Simulation summary

crystal  symmetry  system  functional  remark  top zone-centre optical mode [cm⁻¹]  experimental value
PbGeO2  P4/nmm, no. 129  -  rVV10  without LO-TO splitting  484  -
MoW2O9  P4/mmm, no. 123  -  PET-OMat-S (machine-learned potential)  without LO-TO splitting  945  -
BiSbS3  -  isolated sheet  GGA-PBEsol  without LO-TO splitting  276  -
SnGeO2  P4/nmm, no. 129  +1.5% biaxial strain in the (001) plane  r2SCAN+rVV10  without LO-TO splitting  541  -
δ′-NbN  -  +1% uniaxial strain along [0001]  GGA-PBEsol  without LO-TO splitting  652  -
Al5Co  R-3c, no. 167  -  LDA  without LO-TO splitting  424  -
AlGa3As4  P3m1, no. 156  +2.4% uniaxial strain along [0001]  r²SCAN  without LO-TO splitting  359  -
B4Sb3P  P-43m, no. 215  -  MACE-MPA-0 (machine-learned potential)  without LO-TO splitting  480  -
cubic Laves phase SrPd2  Fd-3m  -  GGA-PBE  without LO-TO splitting  202  -
SbAlPAs  P3m1, no. 156  -  MACE-MPA-0 (machine-learned potential)  without LO-TO splitting  454  -
BiNaCs2F6  P4/mmm, no. 123  -  PET-MAD-S 1.6 (machine-learned potential)  without LO-TO splitting  441  -
NiPd2PtGe2  P-4m2, no. 115  -  MACE-MPA-0 (machine-learned potential)  without LO-TO splitting  253  -
Ga2InScO6  Cm, no. 8  -  SevenNet-0+D3(BJ) (machine-learned potential)  without LO-TO splitting  691  -
Al3FePt4  P3m1, no. 156  -  MACE-MPA-0 (machine-learned potential)  without LO-TO splitting  365  -
FeMnTi2  P4/mmm, no. 123  -  GGA-PBE  without LO-TO splitting  341  -
α-NiS  -  -1.2% biaxial strain in the (11-20) plane  PET-OMat-S (machine-learned potential)  without LO-TO splitting  278  unstrained NiS (R3m): highest zone-centre phonon 370 cm⁻¹ (Raman)
InS  C2/m, no. 12  +2% biaxial strain in the (010) plane  CHGNet 0.3.0+D3(BJ) (machine-learned potential)  doubtful: it relaxed to a cell whose proportions differ from the given one's by over 8%; without LO-TO splitting  171  unstrained InS (Pnnm): highest zone-centre phonon 317.6 cm⁻¹ (single crystal, 300 K, Raman scattering)
wurtzite MgTe  -  +4.5% biaxial strain in the (10-10) plane, other dimensions held  GGA-PBEsol  without LO-TO splitting  234  -
MoHf  Pm-3m, no. 221  on the lattice of TiMo  GGA-PBEsol  without LO-TO splitting  226  -
LaTe3  -  sheet  r²SCAN  without LO-TO splitting  208  -
2H-GaAgO2  -  -3.6% biaxial strain in the (0001) plane, other dimensions held  GGA-PBE  without LO-TO splitting  696  unstrained GaAgO2 (3-layer polytype, R-3m): highest zone-centre phonon 674 cm⁻¹ (powder, Raman)
α-Li2O  -  +2% biaxial strain in the (111) plane, other dimensions held  PET-MAD-S 1.6 (machine-learned potential)  without LO-TO splitting  543  unstrained Li2O (antifluorite, Fm-3m): highest zone-centre phonon 520 cm⁻¹ (powder, Raman spectroscopy)
AlPt  Pm-3m, no. 221  on the lattice of NiAl  PET-MAD-S 1.6 (machine-learned potential)  without LO-TO splitting  369  -
HfSrSb2Te2  P4mm, no. 99  -2.25% biaxial strain in the (100) plane  GGA-PBE  without LO-TO splitting  150  -
CuO  P42/mmc  +4.5% shear strain between [110] and [001]  MACE-MPA-0 (machine-learned potential)  without LO-TO splitting  458  unstrained CuO (monoclinic tenorite, C2/c): highest zone-centre phonon 633.5 cm⁻¹ (powder, in situ Raman)
Sn2Ag3Ni3  P-4m2, no. 115  -  PET-OMat-S (machine-learned potential)  without LO-TO splitting  196  -
Nb3CO2  P-3m1  -  MACE-MPA-0 (machine-learned potential)  without LO-TO splitting  599  -
trigonal Te  P3221  +1.6% uniaxial strain along [1-100], other dimensions held  revPBE  doubtful: the differences between the cells may be largely numerical noise or rounding; without LO-TO splitting  136  unstrained Te (trigonal, P3121): highest zone-centre phonon 140 cm⁻¹ (300 K, Raman scattering)
HfWTe4  -  isolated sheet, +1% biaxial strain in its plane  GGA-PBE  without LO-TO splitting  197  -
SnGaFe6  P-6m2, no. 187  -  PET-OMat-S (machine-learned potential)  without LO-TO splitting  283  -
beta-GaS  P63/mmc  +3% biaxial strain in the (0001) plane  PBE+D3(BJ)  without LO-TO splitting  338  unstrained GaS (β, P63/mmc): highest zone-centre phonon 360.7 cm⁻¹ (298 K, A1g mode, Raman)
Sn6Re6Sc  P6/mmm, no. 191  -  SevenNet-0 (machine-learned potential)  without LO-TO splitting  227  -